Simulation summary

Crystal & Symmetry & System & Functional & Remark & Result & expt. \\
\hline
PtCu₃ & Pmmm & - & MS1 & - & mean atomic volume 12.2 Å³/atom & - \\
Cd₄BeTe₅ & R3m & [0001] axis strained uniaxially by +2% & HISS+SOC & - & computed E_gap 1.61 eV & - \\
orthorhombic tin monosulfide & Pnma & ε_biax = +3% in the (100) plane & DD-RSH-CAM & doubtful: the result may owe much to the strain of another method's geometry & computed minimum direct energy gap 1.730 eV & unstrained SnS (orthorhombic alpha, Pnma): smallest direct gap 1.5 eV \\
Ti₂Cu & I4/mmm & - & HSE06 & - & D(E) averaged from about 0.2 eV below to about 0.2 eV above E_F 0.319 states/eV per atom; average v_F 4.971 10⁵ m/s & - \\